compound & space group & system & measured & theory & result \\
\hline
rhombohedral CsNaLiAs & R3m & - & - & OFR2 & calculated direct gap E$_{g}$,dir 0.236 eV \\
rhombohedral BaCdBiBr & R$\bar{3}$m & cell parameters taken from BaSrBiBr & - & HSE06 & calculated direct gap E$_{g}$,dir 0.271 eV \\
cubic AlAsO$_{4}$ & F$\bar{4}$3m & - & - & evGW0@PBEsol & calculated direct gap E$_{g}$,dir 8.550 eV \\
orthorhombic Cu$_{2}$GeS$_{2}$Te & Imm2 & under uniaxial strain of -2% in the [010] direction & - & r²SCAN-L & calculated direct gap E$_{g}$,dir 0.369 eV \\
rock-salt BaO & - & under uniaxial strain of +0.8% in the [001] direction & unstrained BaO (NaCl type, Fm-3m): smallest direct gap = 3.98 eV (single crystal, 2 K, direct gap at X point) & HSE06 & calculated direct gap E$_{g}$,dir 3.281 eV; strain energy 0.400 meV per atom; uniaxial normal stress (compression negative) 0.741 GPa \\
zinc-blende MgSe & F-43m & - & band gap = 4.05 eV (zinc blende, 300 K) & HSE06 & calculated direct gap E$_{g}$,dir 3.654 eV \\
tetragonal GaAs & P4$_{2}$/mnm & +1.2% (001) biaxial strain & unstrained GaAs (F-43m): band gap = 1.42 eV (300 K, bulk) & HSE06 & calculated direct gap E$_{g}$,dir 1.229 eV; strain energy 2.845 meV per atom; mean in-plane normal stress in the tension-positive convention 1.550 GPa \\
2H-YCuO$_{2}$ & - & -0.8% (10$\bar{1}$0) biaxial strain & - & HSE06 & calculated direct gap E$_{g}$,dir 4.072 eV \\
scheelite-type YVO$_{4}$ & - & under uniaxial strain of +2% in the [001] direction & unstrained YVO4 (I41/amd): optical gap = 4.0 eV (absorption edge, approximate) & LDA & calculated direct gap E$_{g}$,dir 2.745 eV \\
monoclinic BiSbSTe$_{2}$ & Cm & under uniaxial strain of +2% in the [010] direction & - & HSE06+D3(BJ) & calculated direct gap E$_{g}$,dir 0.689 eV \\
tetragonal BaPdTe & I4$_{1}$md & - & - & N12 & calculated direct gap E$_{g}$,dir 0.437 eV \\
MgTe & R3m & at 1 GPa & MgTe (F-43m) at ambient pressure: band gap = 3.67 eV (2 K) & r2SCAN & calculated direct gap E$_{g}$,dir 3.261 eV \\